First-principles data

formula  space group  experimental value  method  average volume per atom [Å3/atom]
Ru2GaGe  Fm-3m  -  r²SCAN  13.5
ZrNiP  Pnma, No. 62  -  r²SCAN  14.1
YPtSi  Pnma, No. 62  -  r²SCAN  18.6
beta1-NiZn  -  volume = 12.19 Å³/atom (diffraction)  r²SCAN  11.6
thallium gallium telluride (TlGaTe2)  I4/mcm, No. 140  volume = 30.48 Å³/atom (diffraction)  r2SCAN+rVV10  30.6
Sr3Sc2O5Cl2  I4/mmm, No. 139  -  r2SCAN+rVV10  16.4
zirconium silicon sulfide (ZrSiS)  P4/nmm, No. 129  volume = 16.86 Å³/atom (diffraction)  r²SCAN  17.1
Ba2LaTaO6  P21/c, No. 14  -  r²SCAN  16.2
Na2CoIrS4  P-3m1, No. 164  -  r2SCAN+rVV10  16.9
LaRh6Ge4  P-6m2, No. 187  -  r²SCAN  15.8
ordered Ba0.5Ca0.5  Pm-3m, No. 221  -  r2SCAN+rVV10  53.4
Tl2CdSe2  P-4m2, No. 115  -  r2SCAN+rVV10  28.7
ZnTiN2  Pmc21  -  r2SCAN+rVV10  11.8
Pt2PbSn2  P63/mmc, No. 194  -  LDA  21.6
CsRb4F5  I4/m  -  r²SCAN  23.4
LiPt2Ga  Fm-3m  -  GGA-PBE  13.9
PbThF6  P-6m2, No. 187  -  r2SCAN+rVV10  14.0
BiCdO2Br  P21/m, No. 11  -  r2SCAN+rVV10  19.7
Pb2ScTaO6  R3  -  HSE  13.7
ReO3-type scandium fluoride  -  volume = 16.15 Å³/atom (300 K, diffraction)  r²SCAN  16.4
ThFeH6  R-3m, No. 166  -  r²SCAN  7.8
LuOF  P4/nmm  -  r2SCAN+D4  12.6
thorium oxysulfide (ThOS)  P4/nmm, No. 129  volume = 17.62 Å³/atom (100 K, diffraction)  HSE  17.6
aluminum vanadate (AlVO4)  Cmcm, No. 63  -  r2SCAN+rVV10  10.6